| compound | space group | case | functional | remark | result | lab value |
|---|---|---|---|---|---|---|
| rhombohedral KRhTe2 (potassium rhodium telluride) | R3m | - | DFT (r2SCAN) | - | formation energy -0.74 eV/atom | - |
| rhombohedral Ti2Hf2C3N (11-20) | R-3m | 6.3-Å-thick slab | hybrid DFT (HSE06) | - | work function 3.03 eV | - |
| Mn2CoZn | P4mm | - | DFT (r2SCAN) | - | density of states within about 0.2 eV of the Fermi level 0.699 states/eV per atom; mean Fermi velocity 2.396 10⁵ m/s; spin polarisation near the Fermi level 26.22 %; largest spin moment on one atom 2.997 μB | - |
| cubic intermetallic MgTiFe4 | F-43m | neutral Ti-site vacancy (V_Ti), 24-site supercell, all Δμ = 0 relative to the elemental phases | PET-OMat-S (machine-learned potential) | - | formation energy 3.93 eV | - |
| orthorhombic intermetallic Ta3Mo (010) | Immm | 9.2-Å-thick slab | PET-OMat-S (machine-learned potential) | - | surface energy 2.44 J/m2 | - |
| CsUAuSe3 | Cmcm | (110) surface, 8.0 Å film | DFT-LDA | - | density of states within about 0.2 eV of the Fermi level 1.388 states/eV per atom; spin polarisation near the Fermi level 100 %; largest spin moment on one atom 1.850 μB | - |
| tetragonal intermetallic NbVMn2 | P4/mmm | - | DFT-LDA | doubtful: it includes the strain energy of another functional's geometry | formation energy -0.17 eV/atom | - |
| monoclinic RbFr5H2Cl4 | Cm | dopants close together | DFT (PBEsol) | - | computed widest gap near the Fermi level 2.617 eV; computed gap between filled and empty levels 2.617 eV | - |
| cubic intermetallic Ta15W | Pm-3m | Nb at the Ta position (Nb_Ta) (site 1 of 4), 1 out of 30 | r²SCAN+SOC | - | substitution energy 0.01 eV | - |
| tetragonal lithium hexafluoroplatinate(IV) | P4_2/mnm | - | DFT (r2SCAN) | - | volume 10.8 Å³/atom | volume = 10.93 Å³/atom (150 K, diffraction) |
| FeCoNi3 | R3m | (11-20) surface, 6.1 Å film | DFT (PBEsol) | - | mean distance to the nearest neighbour 2.366 Å; distance between the film's outermost nuclei 4.910 Å; shortest distance between two atoms 2.314 Å | - |
| TbFe2Si2 | I4/mmm | - | DFT (r2SCAN) | not the ground state | density of states within about 0.4 eV of the Fermi level 1.071 states/eV per atom; spin polarisation near the Fermi level -65.10 %; largest spin moment on one atom 5.911 μB | - |
| V2FePt5 | Cmmm | - | SCAN+rVV10 | doubtful: it includes the strain energy of another functional's geometry | formation energy -0.67 eV/atom | - |
| cubic NaMoTl2F6 (sodium molybdenum thallium fluoride) | Fm-3m | - | DFT (PBEsol) | - | lattice constant a 8.584 Å | a = 8.64 Å (powder, X-ray diffraction) |
| orthorhombic intermetallic WCoPt (110) | Imm2 | 10.9-Å-thick slab | mBEEF | - | work function 5.28 eV | - |
| orthorhombic intermetallic Ag2In3Bi | Fmm2 | - | DFT (PBEsol) | without LO-TO splitting | highest zone-center phonon frequency 165 cm-1 | - |